[PBE] FeCd2AgO4 in P2/m, No. 10: E_f = -0.85 eV atom⁻¹
[PBEsol] ordered GeS0.2Se0.8 in Immm, No. 71: E_f = -0.24 eV atom⁻¹
[LDA] Hf5C2N3 in C2/m, No. 12: E_f = -1.95 eV atom⁻¹
[PBE] monoclinic hafnium oxide (remark: doubtful: it includes the strain energy of another functional's geometry): E_f = -3.62 eV atom⁻¹ [measured: formation enthalpy -1144.7 kJ/mol (monoclinic, 298 K)]
[PBE+U] HfVF7 in P21, No. 4: E_f = -3.70 eV atom⁻¹
[SCAN] Pb3C2Ge in P3m1, No. 156 (remark: doubtful: it includes the strain energy of another functional's geometry): E_f = 1.18 eV atom⁻¹
[PET-MAD-S 1.6+D3(BJ) (machine-learned potential)] C3Si3N8 in R-3m, No. 166: E_f = 0.22 eV atom⁻¹
[LDA] ordered In0.5Ga0.5S in P-6m2, No. 187: E_f = -0.68 eV atom⁻¹
[PBE+U] VCrKO4 in Pmmn, No. 59: E_f = -2.39 eV atom⁻¹
[PET-OMat-S (machine-learned potential)] Ge2NbAsTe5 in P3m1 (remark: doubtful: it includes the strain energy of another functional's geometry): E_f = -0.10 eV atom⁻¹
[LDA] InBN2 in P-62m, No. 189: E_f = -0.33 eV atom⁻¹
[PBE] GaIn2Sb3 in P3m1, No. 156 (remark: doubtful: it includes the strain energy of another functional's geometry): E_f = -0.11 eV atom⁻¹
[LAK] TaNb3N4 in C2/m (remark: doubtful: it includes the strain energy of another functional's geometry): E_f = -1.04 eV atom⁻¹
[PBEsol] zirconium disulfide in P21/c, No. 14 (remark: doubtful: it includes the strain energy of another functional's geometry): E_f = -1.58 eV atom⁻¹ [measured: ZrS2 (P-3m1): formation enthalpy -576.9 kJ/mol (at 298 K)]
[PBEsol+D3] Rb4HCl3 in P4/mmm, No. 123: E_f = -1.79 eV atom⁻¹
[PET-MAD-S 1.6 (machine-learned potential)] TaZrSi2 in Pmc21, No. 26: E_f = -0.72 eV atom⁻¹